Experiment gives CrCl3 (R-3) an ordered moment of 2.86 μB (for Cr, at 5.5 K, by neutron diffraction, on a single crystal) and a saturation magnetisation of 0.39 T (BiI3 type). When rhombohedral CrCl3 (space group R-3, no. 148) is calculated with r2SCAN+U+rVV10 (remark: the magnetic order is undecided), the largest atomic magnetic moment is 2.74 μ_B, the magnetization is 0.39 T and the energy by which FM order is favored over the best competing order is 0.0 meV per magnetic atom. In experiments on CaMn2Sb2 (P-3m1), the ordered moment is 2.8 μB (trigonal CaAl2Si2-type, for Mn, neutron diffraction). We ran r2SCAN meta-GGA on CaMn2Sb2 (space group P-3m1) and found that its largest atomic magnetic moment is 4.24 μ_B, its magnetization is 0.00 T and its energy by which FM order is favored over the best competing order is -235 meV per magnetic atom. We ran r2SCAN meta-GGA on MnCoB (space group Fmmm) and found that its largest atomic magnetic moment is 2.85 μ_B, its magnetization is 0.80 T, its abs((N_↑ − N_↓)/(N_↑ + N_↓)) at EF is 52 % and its energy by which FM order is favored over the best competing order is -25 meV per magnetic atom. When monoclinic SnNiRbO4 (space group C2/m, no. 12) is calculated with r2SCAN meta-GGA, the largest atomic magnetic moment is 1.61 μ_B, the magnetization is 0.00 T and the energy by which FM order is favored over the best competing order is -6 meV per magnetic atom. We ran r2SCAN+rVV10 on tetragonal USbS (space group I4/mmm, no. 139) (remark: the magnetic order is undecided) and found that its largest atomic magnetic moment is 2.52 μ_B, its magnetization is 0.45 T, its abs((N_↑ − N_↓)/(N_↑ + N_↓)) at EF is 68 % and its energy by which FM order is favored over the best competing order is 1 meV per magnetic atom. We ran r2SCAN+U on VO2 (space group Imma) and found that its largest atomic magnetic moment is 0.82 μ_B, its magnetization is 0.16 T, its abs((N_↑ − N_↓)/(N_↑ + N_↓)) at EF is 100 % and its energy by which FM order is favored over the best competing order is 43 meV per magnetic atom. As measured, InEu2 (Pnma) has a saturation moment per atom of 4.8 μB (saturation magnetisation). We ran GGA-PBE on orthorhombic InEu2 (space group Pnma, no. 62) and found that its largest atomic magnetic moment is 6.92 μ_B, its magnetization is 0.00 T, its abs((N_↑ − N_↓)/(N_↑ + N_↓)) at EF is 0.0 % and its energy by which FM order is favored over the best competing order is -8 meV per magnetic atom. When orthorhombic RuFeP (space group Pnma, no. 62) is calculated with r2SCAN meta-GGA, the largest atomic magnetic moment is 1.72 μ_B, the magnetization is 0.00 T, the abs((N_↑ − N_↓)/(N_↑ + N_↓)) at EF is 0.0 % and the energy by which FM order is favored over the best competing order is -40 meV per magnetic atom. When monoclinic RbRu2O6H (space group Cm, no. 8) is calculated with r2SCAN+rVV10, the largest atomic magnetic moment is 1.26 μ_B and the magnetization is 0.00 T. We ran r2SCAN meta-GGA on monoclinic CoLiNaS2 (space group P2_1/c, no. 14) and found that its largest atomic magnetic moment is 2.26 μ_B, its magnetization is 0.00 T and its energy by which FM order is favored over the best competing order is -101 meV per magnetic atom. As measured, MnNiSi (phase not stated) has a saturation moment per atom of 0.837 μB (4.2 K, at 21.6 kOe). We ran GGA-PBE on MnNiSi (space group P-62m) and found that its largest atomic magnetic moment is 2.84 μ_B, its magnetization is 0.95 T, its abs((N_↑ − N_↓)/(N_↑ + N_↓)) at EF is 38 % and its energy by which FM order is favored over the best competing order is 57 meV per magnetic atom. We ran r2SCAN meta-GGA on Fe4Co3Si (space group Im-3m) and found that its largest atomic magnetic moment is 2.76 μ_B, its magnetization is 2.08 T, its abs((N_↑ − N_↓)/(N_↑ + N_↓)) at EF is 57 % and its energy by which FM order is favored over the best competing order is 137 meV per magnetic atom.